DFT results

Measurements on SrP2O6 (P21/c) find a volume of 13.76 Å³/atom (diffraction). r²SCAN predicts that strontium metaphosphate (SrP2O6) [P-31m] has a volume per atom of 10.9 Å^3/atom.
r²SCAN gives ordered Mg0.5Cd0.5GeAs2 [I-4] (1 GPa) a volume per atom of 24.5 Å^3/atom.
r²SCAN gives ScHfIr2 [I4/mmm] a volume per atom of 17.0 Å^3/atom.
HSE gives SrB2SiO6 [R-3] a volume per atom of 10.2 Å^3/atom.
Experimentally, unstrained InP (F-43m) has a volume of 25.41 Å³/atom (diffraction). LDA predicts that rock-salt indium phosphide (-2.25% [111] uniaxial strain) has a volume per atom of 19.9 Å^3/atom.
r2SCAN-L predicts that Zn2STe [P-4m2] has a volume per atom of 24.0 Å^3/atom.
r²SCAN gives MgCd2SeTe2 [Cm] (2 GPa) a volume per atom of 31.0 Å^3/atom.
GGA-PBEsol predicts that Cd3Zn3S2Te4 [P3m1] has a volume per atom of 27.8 Å^3/atom.
PET-OMAD-S (machine-learned potential) predicts that Sc2HfIn3 [P4/mmm] has a volume per atom of 21.3 Å^3/atom.
PET-OMat-S (machine-learned potential) predicts that HfZrTi2P2 [I4mm] has a volume per atom of 16.3 Å^3/atom.
PET-MAD-S 1.6 (machine-learned potential) predicts that Lu3ScC2F4 [Cm] has a volume per atom of 14.4 Å^3/atom.
GGA-PBEsol gives AgPdO2 [Pmmm] a volume per atom of 13.4 Å^3/atom.
r2SCAN-L gives MgGeP2O8 [C2/m] (-2% [001] uniaxial strain) a volume per atom of 10.3 Å^3/atom.
GGA-PBEsol gives MgSc2Pd3 [P4/mmm] (+3.6% [110] uniaxial strain) a volume per atom of 17.1 Å^3/atom.
GGA-PBEsol gives Rb2SiF2Cl4 [C2/m] a volume per atom of 24.6 Å^3/atom.
PBEsol+D3(BJ) predicts that SrLi2SiTe4 [I-42m] ((001) biaxial strain, ε = +0.8%) has a volume per atom of 27.4 Å^3/atom.